First-principles data

SCAN+rVV10 predicts that CaSnPbTe3 (space group Imm2) has a calculated lowest direct band-gap energy E_dir of 1.006 eV.

Measurements on Cd0.25Zn0.75Se (alloy, F-43m) find a band gap of 2.46 eV (film, 15 K, photoluminescence). evGW@r2SCAN gives ordered Cd0.25Zn0.75Se (space group Amm2, no. 38) a calculated lowest direct band-gap energy E_dir of 2.583 eV.

LDA (VWN) gives ordered KMg0.5Cd0.5As (space group P-4m2, no. 115) a calculated lowest direct band-gap energy E_dir of 0.390 eV.

DD-RSH-CAM gives KCuCl2 (space group I-42d, no. 122) ((001)-plane biaxial strain: +1.5%) a calculated lowest direct band-gap energy E_dir of 5.227 eV.

DD-r2SCANH predicts that LaYCN2O2 (space group P3m1) has a calculated lowest direct band-gap energy E_dir of 5.943 eV.

Measurements on ZnSe (F-43m) find a band gap of 2.67 eV (zincblende). DD-RSH-CAM predicts that ZnSe has a calculated lowest direct band-gap energy E_dir of 2.981 eV.

DFT (r2SCAN) gives Sr2CaO3 (space group P-3m1, no. 164) ((0001) plane strained biaxially by +1%, remaining dimensions unchanged) a calculated lowest direct band-gap energy E_dir of 4.007 eV.

PBEsol+U predicts that Ba3Bi2 (space group P-3m1) (remark: doubtful: the gap is so narrow that the bands may be crossed or inverted) has a calculated lowest direct band-gap energy E_dir of 0.357 eV.